{"formula": "V4O5F7", "sg": "P1", "xc": "r2SCAN+U", "G [GPa]": 48.9, "Young modulus [GPa]": 99.5, "Poisson's coefficient ν": 0.02, "crystal density [g cm⁻³]": 3.51, "bulk modulus of elasticity [GPa]": 28.5, "elastic anisotropy (universal index)": 1.9}
{"formula": "CaSn2O3", "sg": "Pnma", "xc": "r2SCAN+rVV10", "G [GPa]": 19.2, "Young modulus [GPa]": 48.2, "Poisson's coefficient ν": 0.25, "crystal density [g cm⁻³]": 5.03, "bulk modulus of elasticity [GPa]": 28.7, "elastic anisotropy (universal index)": 3.1}
{"formula": "TiMnGaC", "sg": "P-3m1", "xc": "r2SCAN meta-GGA", "G [GPa]": 114, "Young modulus [GPa]": 272, "Poisson's coefficient ν": 0.20, "crystal density [g cm⁻³]": 6.11, "bulk modulus of elasticity [GPa]": 150, "elastic anisotropy (universal index)": 0.02}
{"formula": "PbReO4Cl", "sg": "Pmn2_1", "xc": "r2SCAN meta-GGA", "G [GPa]": 14.6, "Young modulus [GPa]": 36.7, "Poisson's coefficient ν": 0.25, "crystal density [g cm⁻³]": 6.71, "bulk modulus of elasticity [GPa]": 22.7, "elastic anisotropy (universal index)": 0.86}
{"formula": "RuIrP", "sg": "F-43m", "xc": "r2SCAN meta-GGA", "G [GPa]": 84.7, "Young modulus [GPa]": 231, "Poisson's coefficient ν": 0.36, "crystal density [g cm⁻³]": 12.7, "bulk modulus of elasticity [GPa]": 283, "elastic anisotropy (universal index)": 3.0}
{"formula": "Ba3MgMo2O9", "sg": "C2", "xc": "r2SCAN+U", "G [GPa]": 80.2, "Young modulus [GPa]": 200, "Poisson's coefficient ν": 0.25, "crystal density [g cm⁻³]": 6.34, "bulk modulus of elasticity [GPa]": 133, "elastic anisotropy (universal index)": 0.08}
{"formula": "SrGe4O9", "sg": "P321", "xc": "r2SCAN meta-GGA", "G [GPa]": 43.6, "Young modulus [GPa]": 114, "Poisson's coefficient ν": 0.31, "crystal density [g cm⁻³]": 4.87, "bulk modulus of elasticity [GPa]": 98.6, "elastic anisotropy (universal index)": 0.30}
{"formula": "rubidium hydroxide", "sg": "Cmc2_1", "xc": "r2SCAN meta-GGA", "G [GPa]": 13.0, "Young modulus [GPa]": 33.4, "Poisson's coefficient ν": 0.29, "crystal density [g cm⁻³]": 3.61, "bulk modulus of elasticity [GPa]": 25.9, "elastic anisotropy (universal index)": 1.1, "experimental value": "RbOH (P21/m): density 3.203 g/cm³ (284 K)"}
{"formula": "BaZrGe3O9", "sg": "P-6c2", "xc": "r2SCAN meta-GGA", "G [GPa]": 39.7, "Young modulus [GPa]": 105, "Poisson's coefficient ν": 0.32, "crystal density [g cm⁻³]": 4.47, "bulk modulus of elasticity [GPa]": 94.7, "elastic anisotropy (universal index)": 0.05}
{"formula": "vanadium dioxide", "sg": "C2/m", "xc": "r2SCAN+U", "G [GPa]": 66.9, "Young modulus [GPa]": 177, "Poisson's coefficient ν": 0.32, "crystal density [g cm⁻³]": 4.15, "bulk modulus of elasticity [GPa]": 155, "elastic anisotropy (universal index)": 1.1, "experimental value": "VO2 (P21/c): density 4.65 g/cm³ (specific gravity); VO2 (monoclinic M1, P21/c): bulk modulus 213 GPa (300 K, high-pressure powder XRD)"}
{"formula": "ordered Cd0.5Zn0.5Te", "sg": "Cm", "xc": "r2SCAN+rVV10", "G [GPa]": 17.6, "Young modulus [GPa]": 46.9, "Poisson's coefficient ν": 0.33, "crystal density [g cm⁻³]": 5.75, "bulk modulus of elasticity [GPa]": 46.4, "elastic anisotropy (universal index)": 0.26}
{"formula": "CaCu3Fe2Sb2O12", "sg": "Pn-3", "xc": "r2SCAN+U", "G [GPa]": 103, "Young modulus [GPa]": 263, "Poisson's coefficient ν": 0.28, "crystal density [g cm⁻³]": 6.11, "bulk modulus of elasticity [GPa]": 203, "elastic anisotropy (universal index)": 0.04}
{"formula": "HfRu6P4", "sg": "P-6m2", "xc": "r2SCAN meta-GGA", "G [GPa]": 107, "Young modulus [GPa]": 284, "Poisson's coefficient ν": 0.32, "crystal density [g cm⁻³]": 10.1, "bulk modulus of elasticity [GPa]": 266, "elastic anisotropy (universal index)": 0.14}
{"formula": "Ru4Pt3", "sg": "I4/mmm", "xc": "r2SCAN meta-GGA", "G [GPa]": 159, "Young modulus [GPa]": 406, "Poisson's coefficient ν": 0.28, "crystal density [g cm⁻³]": 16.5, "bulk modulus of elasticity [GPa]": 302, "elastic anisotropy (universal index)": 0.28}
{"formula": "PdTeSe4", "sg": "C2/m", "xc": "r2SCAN+rVV10", "G [GPa]": 18.0, "Young modulus [GPa]": 43.2, "Poisson's coefficient ν": 0.20, "crystal density [g cm⁻³]": 6.11, "bulk modulus of elasticity [GPa]": 19.4, "elastic anisotropy (universal index)": 5.3}
{"formula": "ordered Hf0.2Ti0.8Zn", "sg": "P4/mmm", "xc": "r2SCAN meta-GGA", "G [GPa]": 56.7, "Young modulus [GPa]": 146, "Poisson's coefficient ν": 0.29, "crystal density [g cm⁻³]": 7.37, "bulk modulus of elasticity [GPa]": 118, "elastic anisotropy (universal index)": 3.3}
{"formula": "YHfCu6", "sg": "Pmm2", "xc": "r2SCAN meta-GGA", "G [GPa]": 32.7, "Young modulus [GPa]": 89.5, "Poisson's coefficient ν": 0.37, "crystal density [g cm⁻³]": 8.98, "bulk modulus of elasticity [GPa]": 109, "elastic anisotropy (universal index)": 0.22}
{"formula": "BaIrO5", "sg": "P-1", "xc": "r2SCAN meta-GGA", "G [GPa]": 28.1, "Young modulus [GPa]": 73.4, "Poisson's coefficient ν": 0.31, "crystal density [g cm⁻³]": 7.02, "bulk modulus of elasticity [GPa]": 61.7, "elastic anisotropy (universal index)": 0.85}
{"formula": "Ca2ThSi8O20", "sg": "I422", "xc": "r2SCAN meta-GGA", "G [GPa]": 52.6, "Young modulus [GPa]": 139, "Poisson's coefficient ν": 0.32, "crystal density [g cm⁻³]": 3.38, "bulk modulus of elasticity [GPa]": 127, "elastic anisotropy (universal index)": 0.09, "experimental value": "density 3.36 g/cm³ (ekanite, single crystal, calculated from X-ray cell)"}
{"formula": "Mn6O5F7", "sg": "C2", "xc": "r2SCAN+U", "G [GPa]": 48.7, "Young modulus [GPa]": 130, "Poisson's coefficient ν": 0.34, "crystal density [g cm⁻³]": 4.43, "bulk modulus of elasticity [GPa]": 124, "elastic anisotropy (universal index)": 1.7}
{"formula": "Ag2Mn2Fe(PO4)3", "sg": "C2", "xc": "r2SCAN+U", "G [GPa]": 43.7, "Young modulus [GPa]": 117, "Poisson's coefficient ν": 0.34, "crystal density [g cm⁻³]": 4.81, "bulk modulus of elasticity [GPa]": 121, "elastic anisotropy (universal index)": 0.31}
{"formula": "CaV4O6", "sg": "P2_1/m", "xc": "r2SCAN+U", "G [GPa]": 85.4, "Young modulus [GPa]": 220, "Poisson's coefficient ν": 0.29, "crystal density [g cm⁻³]": 4.90, "bulk modulus of elasticity [GPa]": 174, "elastic anisotropy (universal index)": 0.16}
{"formula": "Cu5Au", "sg": "Cmmm", "xc": "r2SCAN meta-GGA", "G [GPa]": 50.4, "Young modulus [GPa]": 137, "Poisson's coefficient ν": 0.36, "crystal density [g cm⁻³]": 11.4, "bulk modulus of elasticity [GPa]": 161, "elastic anisotropy (universal index)": 1.3}
{"formula": "Ba2InSbP", "sg": "P2_1/m", "xc": "r2SCAN+rVV10", "G [GPa]": 12.0, "Young modulus [GPa]": 31.6, "Poisson's coefficient ν": 0.32, "crystal density [g cm⁻³]": 4.96, "bulk modulus of elasticity [GPa]": 29.5, "elastic anisotropy (universal index)": 0.66}
{"formula": "Na6Sn2S7", "sg": "C2/c", "xc": "r2SCAN meta-GGA", "G [GPa]": 9.9, "Young modulus [GPa]": 26.3, "Poisson's coefficient ν": 0.32, "crystal density [g cm⁻³]": 2.69, "bulk modulus of elasticity [GPa]": 24.4, "elastic anisotropy (universal index)": 1.7}
{"formula": "ZrPt5As", "sg": "P4/mmm", "xc": "r2SCAN meta-GGA", "G [GPa]": 52.5, "Young modulus [GPa]": 145, "Poisson's coefficient ν": 0.38, "crystal density [g cm⁻³]": 16.3, "bulk modulus of elasticity [GPa]": 202, "elastic anisotropy (universal index)": 0.45}
{"formula": "Ba2CuGe2Si", "sg": "Fmmm", "xc": "r2SCAN meta-GGA", "G [GPa]": 40.6, "Young modulus [GPa]": 97.4, "Poisson's coefficient ν": 0.20, "crystal density [g cm⁻³]": 5.40, "bulk modulus of elasticity [GPa]": 53.7, "elastic anisotropy (universal index)": 0.17}
{"formula": "V3Ni4Pt", "sg": "I4/mmm", "xc": "r2SCAN meta-GGA", "G [GPa]": 96.7, "Young modulus [GPa]": 254, "Poisson's coefficient ν": 0.31, "crystal density [g cm⁻³]": 10.1, "bulk modulus of elasticity [GPa]": 228, "elastic anisotropy (universal index)": 1.4}
{"formula": "C28H34CuN4O6", "sg": "P-1", "xc": "r2SCAN+rVV10", "G [GPa]": 5.4, "Young modulus [GPa]": 14.3, "Poisson's coefficient ν": 0.33, "crystal density [g cm⁻³]": 1.46, "bulk modulus of elasticity [GPa]": 10.8, "elastic anisotropy (universal index)": 4.8}
{"formula": "CaMg5Se6", "sg": "C2/m", "xc": "r2SCAN meta-GGA", "G [GPa]": 42.3, "Young modulus [GPa]": 104, "Poisson's coefficient ν": 0.23, "crystal density [g cm⁻³]": 4.10, "bulk modulus of elasticity [GPa]": 62.9, "elastic anisotropy (universal index)": 0.00}
{"formula": "BaCaCdSb2", "sg": "Cmc2_1", "xc": "r2SCAN+rVV10", "G [GPa]": 25.2, "Young modulus [GPa]": 62.3, "Poisson's coefficient ν": 0.24, "crystal density [g cm⁻³]": 5.40, "bulk modulus of elasticity [GPa]": 38.3, "elastic anisotropy (universal index)": 0.46}
{"formula": "ScTi3", "sg": "P6_3/mmc", "xc": "r2SCAN meta-GGA", "G [GPa]": 44.9, "Young modulus [GPa]": 115, "Poisson's coefficient ν": 0.28, "crystal density [g cm⁻³]": 4.15, "bulk modulus of elasticity [GPa]": 87.6, "elastic anisotropy (universal index)": 0.05}